PBE gives orthorhombic SrAu2ZrSe4 (Imm2) a lattice constant a of 5.214 Å, a lattice constant b of 5.620 Å, a lattice constant c of 15.32 Å, a density of 6.574 g/cm³ and a mean distance to the nearest neighbour of 2.653 Å.
revTPSS gives rhombohedral InGaO3 (R32) a volume of 11 Å³ per atom. When InGaO3 (P63/mmc) is measured, the volume is 11.42 Å³/atom (diffraction).
r2SCAN predicts that hexagonal CsMnP3O9 (P-6c2) has a net magnetic moment of 0.0 μB per atom.
PBEsol gives NaTl-type LiCd (Fd-3m) a density of 5.527 g/cm³, a mean distance to the nearest neighbour of 2.856 Å, a lattice constant a of 6.595 Å and a mean distance from the Cd site to its 8 nearest neighbours of 2.856 Å. As measured, it has a = 6.701 Å (NaTl type (B32)).